Simulation summary

## Mn6IrNiN2 (space group Fm-3m)
GGA-PBE results
magnetization M: 1.76 μB per atom

## ordered Sn0.75Si0.25 (space group P-4m2), -3% biaxial strain in the (100) plane
LDA results
calculated energy band gap: 0.00 eV

## Zn3SeTe2 (space group Imm2)
GGA-PBEsol results
remark: without LO-TO splitting
top zone-centre optical mode: 214 cm⁻¹

## ZrTaC (space group R3m)
SevenNet-0 (machine-learned potential) results
bulk modulus B0: 194 GPa

## MoGeSi (space group I4mm), +0.75% biaxial strain in the (001) plane
PET-OMat-S (machine-learned potential) results
volume per atom: 14.6 Å^3/atom

## HfZrSe4 (space group R-3m), at 6 GPa
LAK results
calculated energy band gap: 0.00 eV

## NbMnFe4 (space group P-6m2)
GGA-PBE results
magnetization M: 1.59 μB per atom

## FeCo3S8 (space group R-3), +2% biaxial strain in the (0001) plane
GGA-PBE results
cell length a: 7.897 Å
unit cell dimension c: 9.365 Å
D_calc: 4.818 g/cm³
avg. NN distance rNN: 2.219 Å
shortest bond length from S to its first coordination sphere: 2.112 Å
first-shell S bond distance (max.): 2.335 Å

## Sr2TiSnO6 (space group I4/m), +1.6% uniaxial strain along [100], other dimensions held
MACE-MPA-0 (machine-learned potential) results
lowest zone-centre optic mode frequency (negative when imaginary): -60.72 cm⁻¹

## zinc-blende MgO
r²SCAN results
calculated energy band gap: 4.36 eV
measured: MgO (NaCl type, Fm-3m): band gap = 8.0 eV

## GaAlO3 (space group R-3), +0.75% biaxial strain in the (0001) plane
HSE06@PBE results
calculated energy band gap: 5.31 eV
measured: GaAlO3 (alloy, R-3c): band gap = 6.45 eV (film, XPS energy-loss onset)

## Al2InGaO6 (space group P-3m1), +0.8% biaxial strain in the (0001) plane
HSE06@PBE results
calculated minimum vertical band gap: 4.106 eV

## Si-III, +2% biaxial strain in the (001) plane, other dimensions held
GGA-PBE results
lowest zone-centre optic mode frequency (negative when imaginary): 158.8 cm⁻¹

## phenacite-type Ge3N4
r²SCAN results
remark: without LO-TO splitting
top zone-centre optical mode: 916 cm⁻¹
measured: Ge3N4 (Fd-3m): highest zone-centre phonon = 856 cm⁻¹ (powder, Raman spectroscopy)

## In2GaAl3P6 (space group Cm)
GGA-PBE results
conduction-band effective mass: 0.37 m_e

## Ba2YTaO6 (space group P4/mmm)
GGA-PBEsol results
volume per atom: 14.9 Å^3/atom

## TaCu (space group Pm-3m)
LDA results
average Fermi velocity: 3.851 10⁵ m/s

## PbTiO3 (space group Amm2), +2% biaxial strain in the (001) plane
GGA-PBE results
volume per atom: 13.4 Å^3/atom
measured: unstrained PbTiO3 (P4mm): volume = 12.62 Å³/atom (298 K, diffraction)

## NiTaSe2Te2 (space group P-6m2)
r²SCAN results
density of states within about 0.2 eV of the Fermi energy: 0.538 states/eV per atom

## MgMnF4 (space group Cmmm)
LAK results
remark: doubtful: it includes the strain energy of another functional's geometry
enthalpy of formation: -3.52 eV/atom

## Ti4CAs (space group I-4m2)
SevenNet-l3i5 (machine-learned potential) results
lowest zone-centre optic mode frequency (negative when imaginary): -41.15 cm⁻¹

## ordered Ga0.75Al0.25P0.75As0.25 (space group Cm), +2% biaxial strain in the (001) plane
GGA-PBE results
first-shell P bond distance (max.): 2.426 Å
out-of-plane strain normal to (001): -1.352 %

## Sn2AlTaO6 (space group P4/mmm)
GGA-PBEsol results
enthalpy of formation: -2.27 eV/atom

## Mn3Ir3Sn2 (space group P4mm)
r²SCAN results
remark: doubtful: it includes the strain energy of another functional's geometry
enthalpy of formation: -0.09 eV/atom

## CrNiSe2 (space group P-3m1)
GGA-PBEsol results
magnetization M: 0.57 μB per atom

## Sc2MgO4 (space group R3m), at 10 GPa
HSE results
calculated energy band gap: 4.54 eV

## NiCuAl (space group P3m1)
MACE-MPA-0 (machine-learned potential) results
polycrystalline shear modulus in the Voigt-Reuss-Hill approximation: 48.40 GPa
E_VRH: 129.3 GPa
C11: 197.8 GPa
C12: 89.93 GPa
C13: 86.65 GPa
C33: 264.6 GPa

## YAlO3 (space group R-3c), on the lattice of YCrO3
GGA-PBE results
calculated energy band gap: 4.66 eV

## ordered Ta0.5Nb0.5C (space group P3m1)
LDA results
calculated energy band gap: 0.00 eV

## SnS2 (space group Fd-3m)
GGA-PBEsol results
cell length a: 10.35 Å
D_calc: 4.378 g/cm³
avg. NN distance rNN: 2.572 Å
measured: SnS2 (P-3m1): density = 4.6 g/cm³

## ordered In0.6Ga0.4P0.8As0.2 (space group R3m)
LDA results
volume per atom: 23.5 Å^3/atom

## RhCo (space group Pm-3m)
WC results
remark: doubtful: it includes the strain energy of another functional's geometry
energy difference ΔE with respect to the P-6m2 phase: 143.5 meV atom⁻¹